hexagonal WSe3 (tungsten selenide) (No. 191) | PBE+D3(BJ) | average DOS within approximately ±0.4 eV of the Fermi level 0.732 states/eV per atom | relative energy E_rel (reference: P4/ncc structure) 285.7 meV/atom
monoclinic In2GaAlN4 (indium gallium aluminum nitride) (No. 6) | GW (G₀W₀@PBE) | calculated direct gap Eg,dir 1.142 eV
tetragonal Zn2SiO4 (No. 122) | r2SCAN | lattice parameter along the a axis 7.025 Å | unit cell dimension c 6.449 Å | ρ_calc 4.650 g cm⁻³ | average nearest-neighbor distance 1.732 Å | minimum distance from Si to its nearest neighbors 1.639 Å | maximum distance from Si to its first-shell neighbors 1.639 Å; vs observed: a = 7.007, c = 6.464 Å (diffraction structure refinement); Zn2SiO4 (willemite, R-3): density = 4 g/cm³ (specific gravity)
orthorhombic Mn-Co-Pt-Ni compound MnCoPtNi (No. 47), under biaxial strain of +3% in the (001) plane, other dimensions fixed | SevenNet-0 (machine-learned potential) | strain energy Es 11.79 meV/atom | average in-plane stress (σxx + σyy)/2 (tensile > 0) 4.812 GPa
hexagonal Re3Sb2S3 (No. 189) | PBEsol | E_f 0.32 eV atom⁻¹
CsCl-type TmCd (No. 221) | LDA (remark: without LO-TO splitting) | highest phonon wavenumber at q = 0 (without LO–TO splitting) 114 cm⁻¹
α-CsPbBr3, under +5.4% shear between [110] and [001] | LAK | calculated direct gap Eg,dir 2.325 eV
InGa3N4 (P3m1), -1.6% uniaxial strain along [0001] | GFN1-xTB (tight binding) | V/N 13.8 Å³ per atom
trigonal B3PSb2 (No. 156), ε_biax = +2% in the (0001) plane | r2SCAN | V/N 16.5 Å³ per atom
monoclinic CdHfSi2O7 (No. 5) | revPBE | V/N 12.7 Å³ per atom
hexagonal NiO (nickel oxide) (No. 194) | PBEsol | total magnetic moment per atom 0.00 Bohr magnetons per atom
monoclinic SnSiO4 (No. 3), -2% strain applied along the [010] axis | PBEsol+D3 | electron effective mass m* 0.46 m₀
orthorhombic Mn-Pt-Ni compound MnPtNi2 (No. 25), ε_biax = -0.8% in the (010) plane | PBE | lattice parameter along the a axis 3.651 Å | lattice parameter b 3.771 Å | unit cell dimension c 7.326 Å | ρ_calc 12.10 g cm⁻³ | average nearest-neighbor distance 2.535 Å | minimum distance from Pt to its nearest neighbors 2.579 Å
monoclinic TaVS5 (tantalum vanadium sulfide) (No. 6), pressure: 10 GPa | LDA | calculated band gap 0.00 eV
tetragonal Hf2Zr3N5 (hafnium zirconium nitride) (No. 139) | PBE | average DOS within approximately ±0.2 eV of the Fermi level 0.321 states/eV per atom
rock-salt CrN (Fm-3m) | MACE-MPA-0 (machine-learned potential) (remark: not the ground state) | vL (polycrystal) 5.553 km/s | polycrystalline transverse sound velocity 2.434 km/s | θD from elastic constants 398.6 K
rhombohedral ZnSiO3 (No. 155) | GW (G₀W₀@PBE) | calculated band gap 5.51 eV
Pb2ZnSSe2 (I-4m2) | PBEsol | hole effective mass (harmonic mean over directions) 0.573 m₀
tetragonal Zr3HfO8 (zirconium hafnium oxide) (No. 115), ε_biax = -2% in the (001) plane | PBEsol | calculated band gap 4.18 eV
trigonal GeBi4Te7 (No. 164), ε_biax = -0.5% in the (0001) plane | rev-vdW-DF2 | lattice parameter along the a axis 4.366 Å | unit cell dimension c 24.08 Å | ρ_calc 7.526 g cm⁻³ | average nearest-neighbor distance 3.076 Å | minimum distance from Ge to its nearest neighbors 3.014 Å | maximum distance from Ge to its first-shell neighbors 3.014 Å; vs observed: unstrained GeBi4Te7 (trigonal, P-3m1): a = 4.356, c = 23.928 Å (XRD), density = 7.638 g/cm³ (calculated from lattice parameters)
cubic NbNiSi (niobium nickel silicide) (No. 216), under biaxial strain of -2.25% in the (111) plane, other dimensions fixed | LDA (VWN) | average DOS within approximately ±0.2 eV of the Fermi level 0.853 states/eV per atom | average band velocity magnitude at EF 3.361 10⁵ m/s
rhombohedral Mg2SbBr (No. 160) | PBE+D3(BJ) | lowest zone-center optical phonon frequency (negative if imaginary) 38.43 cm⁻¹
monoclinic Cd2GeSiN4 (No. 4) | PET-OMAD-S (machine-learned potential) | V/N 12.4 Å³ per atom
Al | PBEsol | average DOS within approximately ±0.2 eV of the Fermi level 0.387 states/eV per atom | average band velocity magnitude at EF 14.93 10⁵ m/s